Simulation summary

Within DFT (PBEsol), LiInCl4 [No. 166] (at 6 gigapascals) is found to have a lattice constant a of 4.882 Å, a lattice constant c of 16.71 Å, a density of 3.807 g/cm³, a mean distance to the nearest neighbour of 2.341 Å, a shortest distance from Cl to its first shell of neighbours of 2.319 Å and a longest distance from Cl to its first shell of neighbours of 2.364 Å.
Within DFT (PBEsol), LiNbO3 [No. 99] (shear strain of +3.38% between the [001] and [110] directions) is found to have an energy relative to the unstrained cell of 1.666 meV/atom and a shear stress of 1.280 GPa.
Within DFT (PBEsol), LaYTi2O6 [No. 164] (remark: doubtful) is found to have a density of states within about 0.2 eV of the Fermi level of 0.432 states/eV per atom.
Within DFT (PBEsol), NaAgHgTe2 [No. 115] (remark: without LO-TO splitting) is found to have a top optical phonon of 199 cm-1.
Within DFT (PBE), Sn3Si2GeO12 [No. 3] is found to have a shortest distance from Ge to its first shell of neighbours of 1.767 Å and a longest distance from Ge to its first shell of neighbours of 1.784 Å.
ordered Cd0.875Mg0.125Se [No. 156] was studied in DFT (LDA), where its hole mass (harmonic mean over directions) equals 0.184 m_e.
Within rSCAN, Bi-V is found to have a volume of 31.1 Å³/atom. Experiment gives Bi (R-3m) a volume of 35.38 Å³/atom (diffraction).
Within DFT (PBE), ordered Ta0.25Nb0.75Bi [No. 25] (uniaxial strain ∥ [001]: -1%) is found to have a theoretical band gap of 0.00 eV.
Within AM05, MgAl [No. 74] is found to have a density of states within about 0.4 eV of the Fermi level of 0.421 states/eV per atom.
Within DFT (LDA), ordered Mg0.5Zn0.5Cl2 [No. 115] (uniaxial strain ∥ [110]: +1%) is found to have a mean electron mass of 0.41 m_e.
Within DFT (PBEsol), FeCoPdCu [No. 47] is found to have a net moment of 1.25 μB/atom.
TaO2Cl [No. 123] was studied in DFT (LDA), where its theoretical band gap equals 1.15 eV.
Within PET-OMat-S (machine-learned potential), Al2W3 [No. 12] is found to have an energy of formation of 0.01 eV/atom.
perovskite BaSnO3 was studied in DFT (r2SCAN) (remark: doubtful: two programs disagree under PBEsol), where its Poisson's ratio (Hill average) equals 0.233 and its longitudinal speed of sound in a polycrystal equals 6.418 km/s. Experiment gives it a Poisson's ratio of 0.22 (ceramic, 298 K, 95% dense, derived from measured E and G) and a longitudinal speed of sound of 6150 m/s (cubic perovskite).
Within DFT (PBEsol), GaAlAs2 [P3m1] (-1% biaxial strain in the (0001) plane) is found to have a volume of 22.6 Å³/atom.
hcp Os was studied in DFT (PBE), where its volume equals 14.2 Å³/atom. In experiments on it, the volume is 13.98 Å³/atom (diffraction).
KI [No. 194] was studied in DFT (PBE), where its volume equals 46.5 Å³/atom. When KI (Fm-3m) is measured, the volume is 44.09 Å³/atom (diffraction).
Within DFT (r2SCAN), Y3Sc3InN7 [No. 160] (under biaxial strain of -1.5% in the (0001) plane) is found to have a theoretical band gap of 0.67 eV.
Within PET-MAD-S 1.6 (machine-learned potential), ordered Sn0.125Si0.875 [No. 215] is found to have a shear modulus (Hill average) of 46.93 GPa, a Young's modulus (Hill average) of 117.5 GPa, an elastic constant C11 of 124.8 GPa, an elastic constant C12 of 55.72 GPa, an elastic constant C44 of 57.63 GPa and a Poisson's ratio (Hill average) of 0.251.
Within PET-OMat-S (machine-learned potential), W2CSi [No. 166] is found to have an energy of formation of 0.10 eV/atom.
ScGaN2 [P3m1] was studied in rSCAN, where its theoretical smallest direct gap equals 2.753 eV.
Within PET-OMAD-S (machine-learned potential), rock-salt LaSb is found to have a volume of 34.1 Å³/atom. In the lab, it shows a volume of 34.17 Å³/atom (diffraction).
In2GaSb3 [No. 119] (under biaxial strain of +3% in the (001) plane) was studied in DFT (PBE), where its strain normal to the (001) plane equals -3.034 %.
RbRu4O8 [I4/m] (+2.4% biaxial strain in the (001) plane) was studied in DFT (PBEsol), where its density of states within about 0.4 eV of the Fermi level equals 0.709 states/eV per atom, its energy relative to the unstrained cell equals 8.436 meV/atom and its mean in-plane stress, positive in tension equals 4.900 GPa.